Benchmark for C2H7O8PSr (P21/c)

Volume
- lab: 9.66 Å³/atom (298 K, diffraction)
- calculated, r2SCAN+rVV10: 9.32 Å³/atom